Simulation summary

Calculations on SnGe3Si2N8 [Imm2] with PET-OMat-S (machine-learned potential) yield a bulk elastic modulus of 221 GPa.
With MS2, we obtain for bcc indium (-1% [111] uniaxial strain) an electronic density of states near the Fermi level (within about 0.2 eV) of 0.449 states/eV per atom, an average Fermi velocity of 15.77 10⁵ m/s, a strain energy E_s of 0.247 meV atom⁻¹ and a uniaxial stress (tension positive) of -0.183 GPa.
Calculations on Ru4GeSi3 [R3] with SevenNet-0 (machine-learned potential) yield a softest optical mode frequency at q = 0 (negative if unstable) of 77.29 1/cm.
With HSE06@PBE, we obtain for CsGaO2 [Fd-3m] (at a pressure of 5 GPa) a theoretical band gap of 5.21 eV.
With PET-OMat-S+D3(BJ) (machine-learned potential), we obtain for HgZnTe2 [P-4m2] (-1.5% [110] uniaxial strain) a strain energy E_s of 0.523 meV atom⁻¹ and a uniaxial stress (tension positive) of -0.370 GPa.
With GFN1-xTB (tight binding), we obtain for w-boron nitride [P63mc] ((0001) in-plane biaxial strain of +0.75%) a strain energy E_s of 2.163 meV atom⁻¹ and a direction-averaged in-plane stress σ_ip (positive for tension) of 7.692 GPa.
Calculations on AuCdSn2 [P-3m1] ((10-10) in-plane biaxial strain of -1.5%) with PET-OMat-S (machine-learned potential) yield a mean atomic volume of 26.3 Å³ per atom.
With PET-OMat-S (machine-learned potential), we obtain for rutile-type nickel fluoride a mean atomic volume of 11.5 Å³ per atom. Experimentally, it has a volume of 11.11 Å³/atom (diffraction).